Simulation summary

DFT-r2SCAN predicts that Hf9N8Te8 (R-3m, no. 166) has a V/N of 19.8 Å^3/atom.

DFT-r2SCAN gives magnesium hexafluorozirconate (P21/c, no. 14) a V/N of 15.2 Å^3/atom.

r2SCAN+rVV10 predicts that Ge17Se2 (P-4m2, no. 115) has a V/N of 23.3 Å^3/atom.

r2SCANh predicts that Lu15CuTi7WO40 (P1, no. 1) has a V/N of 13.9 Å^3/atom.

DFT-HSE06 gives NaZn6Al17Te32 (P-4, no. 81) a V/N of 31.5 Å^3/atom.

DFT-r2SCAN gives ZrO(OH)2 (P21/c) a V/N of 8.9 Å^3/atom.

DFT-r2SCAN predicts that ZnB6N6 (Cm, no. 8) has a V/N of 11.3 Å^3/atom.

DFT-r2SCAN gives Li6MgCd3Sb2O12 (P2) a V/N of 10.5 Å^3/atom.

DFT-HSE06 predicts that CaH2 (P42/mnm) has a V/N of 15.8 Å^3/atom. Measurements on CaH2 (Pnma) find a volume of 11.98 Å³/atom (diffraction).

DFT-r2SCAN predicts that SrPt2Si (P63/mmc, no. 194) has a V/N of 21.2 Å^3/atom.

DFT-r2SCAN gives NdP2 (P21/c, no. 14) a V/N of 21.7 Å^3/atom.

DFT-r2SCAN gives La3Cu5 (Cmcm) a V/N of 21.8 Å^3/atom.